First-principles data

formula; space group; system; expt.; method; remark; result
ordered GaP₀.₃₇₅As₀.₆₂₅; Cm, monoclinic; P-site N (site 3 of 3), 1/6 substitution; -; GGA-PBEsol; -; substitution energy E_sub 1.1 eV
Ti2TaMo6; C2/m; -; -; rev-vdW-DF2; doubtful: it includes the strain energy of another functional's geometry; ΔEf -0.1 eV/atom
Pt9Sn2Sb; P4/mmm; -; -; r²SCAN+SOC; -; density of states N(E) averaged over approximately EF ± 0.4 eV 0.411 states/eV per atom
NbW₂MoS₈; P1, triclinic; W-site Cr (site 1 of 2), 1/6 substitution; -; r²SCAN+rVV10; -; substitution energy E_sub 0.9 eV
Au₄Sn₂Bi₃(110) slab; C2/m, monoclinic; slab thickness = 7.9 Å; -; optB88-vdW; -; work function φ 4.5 eV
Y₂Co₂In; P4/mbm, tetragonal; -; -; DFT-LDA; doubtful: it includes the strain energy of another functional's geometry; ΔEf -0.3 eV/atom
ordered Ta₀.₇₅Nb₀.₂₅Ni₄Al; P-43m, cubic; -; -; HSE; -; average volume per atom 12 A^3/atom
CuBiO₃(001) slab; P2₁/c, monoclinic; slab thickness = 4.2 Å; -; HISS; -; EA 4.5 eV
ordered SrCuSc₀.₇₅Al₀.₂₅N; I4mm, tetragonal; -; -; r²SCAN; -; ΔEf -0.6 eV/atom
Fe₃PtNi₃; I4mm, tetragonal; -; -; r²SCAN; -; magnetization M 1.6 μ_B/atom
IrCo₇Ni₂(100) slab; C2/m, monoclinic; slab thickness = 12.5 Å; -; r²SCAN; -; "density of states N(E) averaged over approximately EF ± 0.2 eV 1.008 states/eV per atom; spin polarization near EF -63.75 %; highest spin moment of any atom 2.027 μ_B"
α-Li₂O(110) slab; -; slab thickness = 4.9 Å; -; GGA-PBEsol; -; valence band maximum below the vacuum level 4.8 eV
La₄Ti₃O₁₂; R-3, rhombohedral; La-site Y (6-fold site), 1/12 substitution; undoped La4Ti3O12 (R-3): band gap 3.95 eV (powder, diffuse reflectance onset); r²SCANh; -; "calculated widest band gap in the vicinity of the Fermi level 4.308 eV; calculated ε(lowest unoccupied) − ε(highest occupied) 4.308 eV"
ordered InP₀.₃₇₅As₀.₆₂₅; R3m, rhombohedral; neutral As-on-P antisite (site 2 of 3), vs. pure elements, 48 atoms/cell; -; HSE; doubtful: it includes the strain energy of another functional's geometry; energy of formation -0.1 eV
Hf₂Sn; I4/mcm, tetragonal; Sn-site As, 1/8 substitution; -; GGA-PBEsol; -; density of states N(E) averaged over approximately EF ± 0.4 eV 0.443 states/eV per atom
SrNi5P2; Immm; -; -; PET-OMat-S (machine-learned potential); -; bulk elastic modulus 111 GPa